Computed values

PtSe [R-3m, no. 166]
functional: rev-vdW-DF2
cell volume per atom: 21.0 A^3/atom

HfO2 [C2/m, no. 12]
functional: DFT (r2SCAN)
cell volume per atom: 13.0 A^3/atom
experiment: HfO2 (P21/c): volume 11.53 Å³/atom (diffraction)

Ag3Be8Ga2AlO14 [P-3m1]
functional: DFT (r2SCAN)
cell volume per atom: 8.8 A^3/atom

Mg2IrTcO6 [R3, no. 146]
functional: DFT (r2SCAN)
cell volume per atom: 10.4 A^3/atom

PF3 [Pnma, no. 62]
functional: r²SCAN+rVV10
cell volume per atom: 16.2 A^3/atom

BaAc2ZnTe5 [I4/mcm]
functional: DFT (r2SCAN)
cell volume per atom: 35.5 A^3/atom

AlSb2O6 [P42/mnm, no. 136]
functional: DFT (r2SCAN)
cell volume per atom: 11.3 A^3/atom

Ag2HfTiO2(AsO4)2 [Pna21, no. 33]
functional: r²SCAN+rVV10
cell volume per atom: 14.3 A^3/atom

Zn2BiSb3 [P21/c, no. 14]
functional: DFT (r2SCAN)
cell volume per atom: 32.1 A^3/atom

Sc7MoN8 [P4/mmm, no. 123]
functional: DFT (PBEsol)
cell volume per atom: 10.8 A^3/atom

Na2NiTiO4 [P2/c]
functional: r²SCAN+U
cell volume per atom: 10.4 A^3/atom

Mg2HgSe3 [Cc, no. 9]
functional: r²SCAN+rVV10
cell volume per atom: 26.9 A^3/atom

PbTi2O5 [Pbam, no. 55]
functional: DFT (r2SCAN)
cell volume per atom: 12.7 A^3/atom

Mg3Te2I2 [Pmn21]
functional: r²SCAN+rVV10
cell volume per atom: 35.8 A^3/atom

TiV2O7 [P1, no. 1]
functional: r²SCAN+U
cell volume per atom: 12.0 A^3/atom

NdTiSbO6 [P312, no. 149]
functional: r²SCANh
cell volume per atom: 13.2 A^3/atom

Rb2Hf3O6(O2) [C2/m, no. 12]
functional: hybrid DFT (HSE06)
cell volume per atom: 17.6 A^3/atom

Sc2AlO4 [Fd-3m]
functional: DFT (r2SCAN)
cell volume per atom: 11.1 A^3/atom

PbHfV2O8 [P21/c, no. 14]
functional: r²SCAN+U
cell volume per atom: 12.1 A^3/atom

Ti3Nb2C3N2 [P63mc, no. 186]
functional: DFT (r2SCAN)
cell volume per atom: 10.3 A^3/atom

Ir3Si [I4/mcm, no. 140]
functional: DFT (r2SCAN)
cell volume per atom: 13.7 A^3/atom

Pt2TeSe [R3m, no. 160]
functional: DFT (r2SCAN)
cell volume per atom: 22.0 A^3/atom

ScHfN2 [I41/amd, no. 141]
functional: DFT (r2SCAN)
cell volume per atom: 11.4 A^3/atom

In5Sn2Bi5 [C2/m, no. 12]
functional: r²SCAN+rVV10
cell volume per atom: 28.8 A^3/atom